| Crystal | Space group | System | lab value | Theory | Remark | Result |
|---|---|---|---|---|---|---|
| monoclinic CsH$_2$PO$_3$Te | Cm, monoclinic | - | - | DFT (r2SCAN) | - | m$_e$* 0.82 m_0 |
| WMo3O12 | Pm | +2.4% biaxial strain in the (001) plane, other dimensions held | - | rVV10 | - | E$_{strain}$ 11.78 meV atom⁻¹; mean in-plane normal stress in the tension-positive convention 5.537 GPa |
| monoclinic Ba$_2$BiTaO$_6$ | - | - | - | DFT (PBEsol) | doubtful | harmonic mean of the directional hole effective masses 0.427 m_0 |
| 4H-SiC | - | P63mc symmetry prior to optimization | C44 163 GPa (4H, 300 K) | PET-OMAD-S (machine-learned potential) | - | single-crystal elastic constant C44 149.3 GPa |
| InGaSe2 | P-3m1 | -2.4% biaxial strain in the (0001) plane | - | PBE+D3(BJ) | - | harmonic mean of the directional hole effective masses 0.233 m_0; E$_{strain}$ 9.513 meV atom⁻¹; mean in-plane normal stress in the tension-positive convention -2.388 GPa |
| orthorhombic Zr$_3$VCN$_3$ | Amm2, orthorhombic | - | - | DFT (PBEsol) | - | average DOS within approximately ±0.2 eV of the Fermi level 0.408 states/eV per atom; spin polarization around the Fermi energy 7.15 %; maximum local spin moment 0.492 μB |
| Ge2CO2 | I-4m2 | -2.4% biaxial strain in the (001) plane, other dimensions held | - | PBE+D3(BJ) | - | static relative permittivity 9.0 |
| hexagonal Pt$_8$SiGe$_3$ | P$\bar{6}$m2, hexagonal | - | - | DFT (PBEsol) | doubtful: it includes the strain energy of another functional's geometry | enthalpy of formation -0.31 eV atom⁻¹ |
| cubic SrRuO$_3$ | Pm$\bar{3}$m, cubic | - | SrRuO3 (orthorhombic distorted perovskite (GdFeO3 type), Pnma): saturation moment per atom 0.28 μB (high-field magnetization) | DFT (LDA) | doubtful | magnetic moment per atom 0.24 μ_B/atom |
| gallium nitride (GaN) | - | 16 GPa | GaN (P63mc) at ambient pressure: volume 11.52 Å³/atom (diffraction) | Stillinger-Weber (force field) | - | V/N 10.7 A^3/atom |
| monoclinic Zn-Pb-Sn compound Zn$_2$PbSn | Pm, monoclinic | (001)-plane biaxial strain: +2%, cell clamped out of plane | - | DFT (PBE) | - | mean nearest-neighbour (NN) spacing 2.809 angstrom; smallest first-neighbour distance of tin 2.999 angstrom; largest Sn–ligand distance in the first coordination shell 3.147 angstrom |
| tetragonal strontium oxide (SrO$_2$) | I4/mmm, tetragonal | - | - | GW (G₀W₀@PBE) | - | theoretical VBM–CBM gap 5.07 eV |